First-principles data

- rhombohedral Cs<sub>3</sub>MoO<sub>3</sub>H<sub>3</sub> (space group #146), ε_[1-100] = +1%, uniaxial: MACE-MPA-0 (machine-learned potential) volume 21.5 Å³ per atom
- monoclinic Ba<sub>2</sub>SnO<sub>2</sub>Se<sub>2</sub> (space group #11): SevenNet-0 (machine-learned potential) volume 25.9 Å³ per atom
- hexagonal tungsten(IV) selenide (WSe<sub>2</sub>) (space group #187), pressure: 2 GPa: GFN1-xTB (tight binding) volume 19.9 Å³ per atom [observed: WSe2 (P63/mmc) at ambient pressure: volume = 20.15 Å³/atom (diffraction)]
- tetragonal tellurium (Te) (space group #76): rev-vdW-DF2 volume 33.5 Å³ per atom [observed: Te (P3121): volume = 34.00 Å³/atom (diffraction)]
- CBr2Se4 (space group Pna21): vdW-DF3-opt2 (remark: doubtful: it relaxed to a cell whose proportions differ from the given one's by over 8%) volume 26.3 Å³ per atom [observed: volume = 26.82 Å³/atom (diffraction)]
- monoclinic Y<sub>2</sub>Ni<sub>2</sub>CGe<sub>2</sub> (space group #12), pressure: 16 GPa: PET-MAD-S 1.6 (machine-learned potential) volume 14.4 Å³ per atom
- tetragonal Mn<sub>6</sub>ZnSnN<sub>2</sub> (space group #123), ε_[100] = +2%, uniaxial: PET-OMat-S (machine-learned potential) volume 11.8 Å³ per atom
- FeMnPtAu5 (space group Pmm2): HSE06 hybrid DFT volume 16.8 Å³ per atom